Simulation summary

Q: What does GLLB-SC give for ZnSiN2 in R-3m (+5.4% shear strain between [0001] and [11-20])?
A: The hole effective mass (harmonic mean over directions) is 0.733 m_e.

Q: What does SevenNet-0 (machine-learned potential) give for ZrGeSi$_{2}$O$_{8}$ in C2?
A: The volume per atom is 19 Å³/atom.

Q: What does DFT (PBEsol) give for Fe$_{3}$CoPdNi in Amm2?
A: The volume per atom is 12 Å³/atom.

Task: estimate the PET-MAD-S 1.6 (machine-learned potential) result for AuHgPbSb2 in Cm, monoclinic.
Answer: ΔH$_{f}$ 0.0 eV atom⁻¹

Q: What does DFT (PBE) give for Zn3STe2 in C222 (+2.4% biaxial strain in the (001) plane)?
A: The volume per atom is 27 Å³/atom.

Task: estimate the PBE0 result for ordered Ge$_{0.75}$Si$_{0.25}$ in P6$_{3}$mc (sheared by +1.5% between the [0001] and [1$\bar{1}$00] axes).
Answer: computed VBM–CBM gap 1.5 eV

Q: What does LAK give for Mo in Im-3m?
A: The volume per atom is 16 Å³/atom.
In the lab, Mo (Im-3m) shows a volume of 15.58 Å³/atom (diffraction).

Q: What does DFT (PBEsol) give for B2 NaCl?
A: The computed minimum direct energy gap is 4.334 eV.
Experiment gives NaCl (Fm-3m) a band gap of 8.6 eV (298 K).

Q: What does SevenNet-l3i5+D3(BJ) (machine-learned potential) give for ScCu$_{2}$GaO$_{4}$ in C2/m?
A: The bulk modulus B$_{0}$ is 147 GPa.

Task: estimate the DFT (PBE) result for TaNb2VN4 in R3m (at 3 GPa).
Answer: computed VBM–CBM gap 0.0 eV

Q: What does SevenNet-l3i5 (machine-learned potential) give for α-Hg (remark: doubtful: the cell is unstable against strain in DFT)?
A: The second-order elastic constant C$_{11}$ is 6.45 GPa, the second-order elastic constant C$_{12}$ is 3.09 GPa, the second-order elastic constant C$_{13}$ is 2.11 GPa, the second-order elastic constant C$_{33}$ is 7.47 GPa and the second-order elastic constant C$_{44}$ is 0.72 GPa.
When it is measured, the C11 is 36 GPa (rhombohedral, single crystal, 83 K), the C12 is 28.9 GPa (rhombohedral, single crystal, 83 K, adiabatic), the C13 is 30.3 GPa (rhombohedral, single crystal, 83 K), the C33 is 50.5 GPa (rhombohedral, single crystal, 83 K) and the C44 is 12.9 GPa (rhombohedral, single crystal, 83 K).

Task: estimate the DFT (PBEsol) result for cubic perovskite PbSnO3 in Pm-3m.
Answer: computed minimum direct energy gap 1.577 eV
Measurements on PbSnO3 (Fd-3m) find a band gap of 2.8 eV (powder, UV-vis diffuse reflectance).

Task: estimate the AM05 result for BaB$_{6}$ in Pm$\bar{3}$m ((111) biaxial strain, ε = +1.5%).
Answer: lowest optical-branch frequency at the BZ center (negative for an imaginary mode) 165.7 cm-1

Task: estimate the PET-OMAD-S (machine-learned potential) result for MgCd$_{4}$Se$_{2}$Te$_{3}$ in I$\bar{4}$m2 (uniaxial [110] strain of -1.5%).
Answer: volume per atom 31 Å³/atom

Task: estimate the DFT (PBE) result for Pb2ZrTiO6 in P4mm.
Answer: hole effective mass (harmonic mean over directions) 0.571 m_e

Task: estimate the DFT (PBEsol) result for ordered AlAs$_{0.5}$Sb$_{0.5}$ in F$\bar{4}$3m ((001) biaxial strain, ε = -1.5%).
Answer: hole effective mass (harmonic mean over directions) 0.189 m_e, energy difference ΔE with respect to the unstrained lattice 3.496 meV per atom and average in-plane stress (tensile positive) -1.431 GPa